NbWMo2Co12 (P-6m2) was studied in r2SCAN, where its calculated bandgap energy equals 0.00 eV.
Within r²SCAN+D4, C6H4ClNO (P21) (-2% biaxial strain in the (100) plane) is found to have a V/N of 11.3 Å3/atom.
Sr4Zr4O11 (Amm2, no. 38) was studied in HSE06, where its calculated minimum direct energy gap equals 1.236 eV.
minium (lead(II,IV) oxide) (+2% biaxial strain in (100), no Poisson relaxation) was studied in HSE06, where its calculated minimum direct energy gap equals 2.083 eV.
Sr4PdAu3 (Pmm2, no. 25) (under uniaxial strain of +1.5% in the [001] direction) was studied in PBEsol, where its E_strained − E_unstrained equals 0.921 meV per atom and its uniaxial stress (tension positive) equals 0.738 GPa.
Within revTPSS, InCuS2 (R-3m) is found to have an electron effective mass of 0.22 m_e. When InCuS2 (I-42d) is measured, the electron mass is 0.16 m_e.
Within r2SCAN, HfCrNb2C4 (C2/m, no. 12) is found to have an electronic DOS in a window of about ±0.2 eV centered on the Fermi energy of 0.241 states/eV per atom, a spin polarization around the Fermi energy of -23.53 % and a largest atomic spin magnetic moment of 2.431 Bohr magnetons.
Within OFR2, PbNiBiF (P4/nmm, no. 129) is found to have a reflectivity R(λ = 589 nm) of 48.46 %, a real part of the complex refractive index at 589 nm of 2.976, a k (589 nm) of 2.700, a real part of the complex refractive index at 193 nm of 1.114 and a k (193 nm) of 1.885.
Cd4MgS3Te2 (Cm, no. 8) was studied in PBEsol (remark: doubtful), where its hole eff. mass (directional harmonic avg.) equals 0.266 m_e.
Within SOGGA11, Ta3PbC (Cmcm, no. 63) is found to have a V/N of 17.7 Å3/atom.
Within PBEsol, PtIr5Al6 (Cmmm, no. 65) is found to have an electronic DOS in a window of about ±0.4 eV centered on the Fermi energy of 0.249 states/eV per atom.
Cu6Pd2Sn3Sb (Pmm2, no. 25) was studied in PBEsol, where its electronic DOS in a window of about ±0.4 eV centered on the Fermi energy equals 0.402 states/eV per atom.
Within r2SCAN, TiCoPtAl (F-43m, no. 216) is found to have a net magnetization of 0.50 μ_B/atom.
Within CHGNet 0.3.0 (machine-learned potential), δ-AuSn (P63/mmc) is found to have a V/N of 24.0 Å3/atom. In experiments on it, the volume is 22.35 Å³/atom (diffraction).
CaAl2S4 (I422) (+1.6% uniaxial strain along [100], other dimensions held) was studied in HSEsol, where its electron effective mass equals 0.46 m_e.
La4AgS7 (C2/m, no. 12) was studied in SevenNet-0 (machine-learned potential), where its G_Hill equals 16.76 GPa, its modulus of elasticity (Hill average) equals 46.17 GPa, its Hill-averaged Poisson ratio equals 0.378, its polycrystalline longitudinal sound velocity equals 4.176 km/s, its S-wave velocity of the polycrystalline material equals 1.851 km/s and its θD from elastic constants equals 212.4 K.
Within N12, HgPbZn2Te4 (C2/m, no. 12) is found to have a calculated bandgap energy of 0.00 eV.
CTe2 (carbon ditelluride) (Pbcn, no. 60) (pressure: 0.5 GPa) was studied in PET-OMat-S+D3(BJ) (machine-learned potential) (remark: without LO-TO splitting), where its maximum zone-center phonon frequency (no LO-TO splitting) equals 1050 cm⁻¹.
β-molybdenum disilicide (under uniaxial strain of -1% in the [11-20] direction) was studied in r2SCAN, where its threshold energy for strong absorption (10 per micrometer) equals 1.352 eV, its reflectivity R(λ = 589 nm) equals 55.22 %, its real part of the complex refractive index at 589 nm equals 5.556, its k (589 nm) equals 2.579, its real part of the complex refractive index at 193 nm equals 2.537 and its k (193 nm) equals 3.654. Measurements on unstrained MoSi2 (C11b, I4/mmm) find a refractive index of 4.778 (single crystal, at 1239.8 nm, in the basal plane, ellipsometry).
TaAlSi (P3112, no. 151) was studied in SCAN (remark: doubtful: it includes the strain energy of another functional's geometry), where its E_form equals -0.32 eV/atom.
Within rVV10, MgCd2Cl6 (C2/m, no. 12) (cell parameters taken from MgZn2Cl6) (remark: doubtful) is found to have a hole eff. mass (directional harmonic avg.) of 3.072 m_e.
SrSn3Ti4O12 (Amm2, no. 38) was studied in r2SCAN (remark: doubtful), where its electron effective mass equals 1.31 m_e.
Fe2AlS2 (I4/mmm) was studied in r2SCAN, where its calculated density equals 4.187 g/cc, its mean nearest-neighbour distance equals 2.362 Å, its lattice parameter a equals 3.615 Å, its lattice parameter c equals 12.31 Å and its average of the 20 shortest interatomic distances from the Al site equals 3.425 Å.
Within r²SCAN+D3(BJ), Hf2Zr2S7Se (P3m1) (+2% uniaxial strain along [0001]) is found to have a hole eff. mass (directional harmonic avg.) of 0.332 m_e, an E_strained − E_unstrained of 0.798 meV per atom and a uniaxial stress (tension positive) of 0.638 GPa.
Mn3AsCl2Br (Pm) (-1% biaxial strain in the (010) plane) was studied in PBEsol, where its calculated bandgap energy equals 0.00 eV.
montroydite (mercury(II) oxide) was studied in rev-vdW-DF2 (remark: doubtful), where its lattice parameter b equals 5.519 Å, its lattice parameter c equals 3.591 Å and its mean nearest-neighbour distance equals 2.073 Å. When it is measured, a = 6.613, b = 5.521, c = 3.522 Å (diffraction, on the paper's own axes).
In3Al2As2Sb3 (Cm) (+1% biaxial strain in the (001) plane) was studied in HSE06, where its calculated minimum direct energy gap equals 0.774 eV, its E_strained − E_unstrained equals 1.736 meV per atom and its avg. in-plane stress (+ = tension) equals 0.927 GPa.
Within r2SCAN, CaNi2O3 (Immm, no. 71) is found to have an E_form of -1.79 eV/atom.
Within SCAN+rVV10, Ti3Si2GeN8 (Cm, no. 8) (pressure: 10 GPa) is found to have a calculated minimum direct energy gap of 1.518 eV.
Sr3MgO (Pm-3m, no. 221) was studied in PBEsol, where its lowest zone-center optical phonon frequency (negative if imaginary) equals 88.59 cm⁻¹.
post-aragonite barium carbonate was studied in HSE06 (remark: doubtful), where its electron effective mass equals 1.54 m_e.
LaFe2CoC (P4/mmm, no. 123) was studied in r²SCAN+rVV10, where its E_form equals 0.29 eV/atom.